Calculated properties

Task: estimate the DFT (r2SCAN) result for K₃Cs₃As₂ (R3̄m).
Answer: volume 51.7 Å³ per atom

Q: What does PBEsol+D3 give for Ge at the N position in SiC₂N₄ (Pn3̄m) (1 out of 16)?
A: The net spin moment of the cell is 1 μB and the largest spin moment on one atom is 0.170 μB.

Q: What does DFT (PBEsol) give for a (101̄0)-oriented Fe₃RuY₂ surface (P6₃/mmc) (thickness t = 8.7 Å)?
A: The density of states within about 0.2 eV of the Fermi level is 1.187 states/eV per atom, the spin polarisation near the Fermi level is -19.70 % and the largest spin moment on one atom is 2.065 μB.

Q: What does HISS give for the (010) surface of AgGaS2 (Pna21) (7.9 Å film)?
A: The calculated smallest direct gap is 3.361 eV.
Experiment gives AgGaS2 (Pna21) a band gap of 2.81 eV (nanostructure, UV-vis absorption edge).